Calculated properties

| formula | symmetry | theory | shear modulus [GPa] | Young's modulus [GPa] | experiment |
|---|---|---|---|---|---|
| Mn2GaGe | I4mm | DFT (r2SCAN) | 57 | 132 | - |
| Co2Sn13 | P-1 | DFT (r2SCAN) | 24 | 62 | - |
| Ni6AlSn | P4/mmm | DFT (r2SCAN) | 92 | 238 | - |
| Mo2MnB2 | P4/mbm | DFT (r2SCAN) | 191 | 467 | - |
| Ba2AgO3 | Immm | DFT (r2SCAN) | 40 | 103 | - |
| Cs2V5O13 | I4mm | DFT (r2SCAN) | 17 | 39 | - |
| Hf2CuN | Cmcm | DFT (r2SCAN) | 84 | 218 | - |
| Pr3CoO6 | Cmc21 | r2SCAN+U | 48 | 128 | - |
| Ti3NbC4 | R-3m | DFT (r2SCAN) | 205 | 492 | Ti0.75Nb0.25C (alloy, Fm-3m): Young's modulus = 497 GPa (nanoindentation) |
| FeNiAs | Pm | DFT (r2SCAN) | 52 | 139 | - |
| AgAsSe | Pnma | DFT (r2SCAN) | 10.6 | 30 | - |
| Magnéli phase V5O9 | P-1 | r2SCAN+rVV10 | 98 | 255 | - |
| Cs2Ba2O3 | R-3m | DFT (r2SCAN) | 9 | 22 | - |
| Sc4AgAl3 | Pmmm | DFT (r2SCAN) | 40 | 103 | - |
| Fe6Ga2B | P-3m1 | DFT (r2SCAN) | 52 | 141 | - |
| K2HgSnTe4 | I-42m | DFT (r2SCAN) | 10 | 26 | - |
| MgGaO(PO4) | C2/c | DFT (r2SCAN) | 91.3 | 231 | - |
| La2SnSe | I41/amd | r2SCAN+rVV10 | 33 | 84 | - |
| BaNiSn3 | I4mm | DFT-PBEsol | 36 | 90 | - |
| SrAl2As2O7 | R-3 | DFT (r2SCAN) | 30 | 78 | - |
| CaSb4Te7 | P-3m1 | r2SCAN+rVV10 | 20 | 50 | - |
| BeTe | F-43m | r2SCAN+rVV10 | 43 | 104 | - |
| Ti5GaSb3 | P63/mcm | DFT (r2SCAN) | 76 | 189 | - |
| BaZn2O3 | Cmc21 | DFT (r2SCAN) | 30 | 83 | - |
| PtVO4 | Cmmm | r2SCAN+U | 113 | 296 | - |
| Ti3Te4 | P63/m | DFT (r2SCAN) | 29 | 66 | - |
| Be2TeSe | I-42d | DFT (r2SCAN) | 49 | 119 | - |
| Mn5Ge3 | P63/mcm | DFT (r2SCAN) | 62 | 155 | - |
| RbCu4S3 | P4/mmm | DFT (r2SCAN) | 23 | 59 | - |
| Sr3Cu4Ge4 | Immm | DFT (r2SCAN) | 37 | 93 | - |
| CoC6H2O4N2·4H2O | P-1 | r2SCAN+rVV10 | 12 | 31 | - |
| MnNi9Ga2 | P4/mmm | DFT (r2SCAN) | 92 | 238 | - |